Computed values

[DFT-r2SCAN] Th2Tc3CoSi4 in Ccce: calculated band gap E_g = 0.00 eV
[r2SCAN+U] AlTiO3 in Cc: net magnetic moment μ = 0.20 Bohr magnetons per atom
[DFT-HSE06] Al3H4C2(PO4)3 in P-1: calculated band gap E_g = 5.90 eV
[DFT-r2SCAN] PaSiSe in P4/nmm: D_calc = 8.65 g/cm3, density of states at the Fermi energy = 0.83 per eV per atom
[DFT-r2SCAN] Zr2B2C in R-3m: net magnetic moment μ = 0.00 Bohr magnetons per atom
[r2SCAN+rVV10] Be4PoTe3 in I-42m: bulk modulus B_0 = 59 GPa
[DFT-r2SCAN] Nb5N6 in P3112: atomic volume = 11.2 Å3/atom [measured: Nb5N6 (P63/mcm): volume 11.02 Å³/atom (diffraction)]
[DFT-HSE06] Lu2Sc2GaAl3O12 in P-1: formation energy from the elements = -3.25 eV per atom
[DFT (LDA)] Pt in P63/mmc: shear modulus = 61 GPa, elastic modulus (E) = 172 GPa [measured: Pt (Fm-3m): shear modulus 60.9 GPa (annealed), Young's modulus 171 GPa (298 K, commercially pure)]
[r2SCAN+rVV10, against HSE06's band edges] WMoSeS3 in Pnma, interstitial H: position of the defect's donor level below E_CBM = 0.46 eV, acceptor CTL w.r.t. VBM = 1.21 eV, depth ΔE of the deepest defect level from the closer of E_c and E_v = 0.46 eV, H⁺ interstitial formation energy at the valence band edge = 1.26 eV
[r2SCAN+rVV10] BC18O2F15 in P-1: shear modulus = 4 GPa, elastic modulus (E) = 11 GPa
[optB86b-vdW] ErGaS3 in Ama2: atomic volume = 24.8 Å3/atom
[DFT-r2SCAN] Lu6PdGe2Si8 in Pmm2: D_calc = 8.01 g/cm3, E_hull (compound itself excluded from the hull) = 28 meV per atom, energy of cohesion = 5.11 eV per atom, density of states at the Fermi energy = 0.39 per eV per atom
[DFT-HSE06] Cd3SiO4F2 in Cmc21: calculated direct gap E_g^dir = 2.93 eV, calculated E_g^SOC = 2.91 eV, D_calc = 6.10 g/cm3, E_hull (compound itself excluded from the hull) = 40 meV per atom
[DFT-r2SCAN] Pt2Ge in I4/mmm, (103) slab: workfunction = 4.97 eV
[DFT-r2SCAN] Pd2PtSe in Cmcm: atomic volume = 17.1 Å3/atom